Simulation summary

| crystal | symmetry | system | theory | remark | result | measured |
|---|---|---|---|---|---|---|
| lithium metal | - | (110) film, ≈11 Å thick, Li → Mg substitution at the outermost Li sites | r²SCAN | - | density of states within about 0.2 eV of the Fermi level 0.496 states/eV per atom | - |
| Ti | - | (10-10) film, about 14 Å thick, with Mo for the outermost Ti | GGA-PBE | - | mean distance to the nearest neighbour 2.589 Å; height between the outermost atoms 12.64 Å; distance from a replaced site to the nearest atom of the rest of the film 2.461 Å | - |
| In₂AlAs₂Sb(010) surface | Imm2, no. 44 | d_slab = 6.5 Å | GGA-PBEsol | - | mean distance to the nearest neighbour 2.610 Å; distance between the film's outermost nuclei 4.955 Å; shortest distance between two atoms 2.510 Å | - |
| AuInSeTe | R3m | - | GGA-PBE | - | lattice constant a 4.535 Å; lattice constant c 21.82 Å | - |
| Cu2O | Pn-3m | (111) surface, 4.9 Å film | GGA-PBEsol | - | mean distance to the nearest neighbour 1.823 Å; distance between the film's outermost nuclei 3.932 Å; shortest distance between two atoms 1.803 Å | - |
| AuInSe2 | R3m | - | GGA-PBE | - | calculated band gap 0.00 eV | - |
| In3Al2P5 | Imm2 | - | PET-MAD-S 1.6 (machine-learned potential) | - | elastic Debye temperature 352.9 K | - |
| double perovskite strontium nickel molybdate | I4/m, no. 87 | Fe_Ni, 1 in every 4 substituted | r²SCAN | doubtful: the run may have ended in a false, metastable or unconverged electronic or spin state | calculated widest gap near the Fermi level 1.054 eV; calculated gap between filled and empty levels 1.054 eV | Sr2NiMoO6 (I4/m): band gap = 2.1 eV (nanostructure, optical absorption) |